First-principles data

BaTiN₂ in P4/nmm, no. 129 / PBEsol / volume per atom: 15.5 Å³ per atom
ordered Cd₀.₂₅Zn₀.₇₅Se₀.₇₅Te₀.₂₅ in R3m, no. 160 / PBEsol / volume per atom: 25.1 Å³ per atom
Cd₅ZnSe₃Te₃ in P3m1, no. 156 / LDA / volume per atom: 28.8 Å³ per atom
Ag2MgGeTe4 in I-4 / r2SCAN / volume per atom: 32.0 Å³ per atom
MoAg₈ in I4/mmm, no. 139 / PBEsol / volume per atom: 16.7 Å³ per atom
InSbSeTe₂ in C2/m, no. 12 / PET-MAD-S 1.6+D3(BJ) (machine-learned potential) / volume per atom: 29.9 Å³ per atom
AgAlSiSe4 in I-4, +1% uniaxial strain along [001] / r2SCAN / volume per atom: 24.8 Å³ per atom
A15 V₃Pb / rVV10 / volume per atom: 16.1 Å³ per atom [measured: volume = 15.04 Å³/atom (diffraction)]
Ti₅In₃ in Cmmm, no. 65 / PBEsol / volume per atom: 18.0 Å³ per atom
SrTa₂O₆ in P4/mmm, no. 123 / GAM / volume per atom: 14.0 Å³ per atom [measured: SrTa2O6 (Pnma): volume = 13.12 Å³/atom (diffraction)]
Rb₂BiSbO₄ in C2, no. 5, ε_[100] = -3%, uniaxial / vdW-DF-cx (remark: doubtful: it relaxed to a cell whose proportions differ from the given one's by over 8%) / volume per atom: 20.0 Å³ per atom
quartz (SiO₂) in P3₂21, no. 154 / non-SCC DFTB (tight binding) / volume per atom: 12.3 Å³ per atom [measured: volume = 12.56 Å³/atom (diffraction)]
Mn₅Si in Cmmm, no. 65, pressure: 8 GPa / PBEsol / volume per atom: 10.3 Å³ per atom
ordered Mg₀.₄Cd₀.₂Zn₀.₄S in I4̄m2, no. 119, ε_biax = +3% in the (001) plane / r2SCAN / volume per atom: 22.3 Å³ per atom
3R-WS₂ in R3m, no. 160, ε_biax = +3% in the (0001) plane / PET-OMat-S+D3(BJ) (machine-learned potential) / volume per atom: 18.4 Å³ per atom [measured: unstrained WS2 (R3m): volume = 17.74 Å³/atom (diffraction)]
C₂BrNO in P1̄, no. 2 / HSE06+D3 / volume per atom: 20.6 Å³ per atom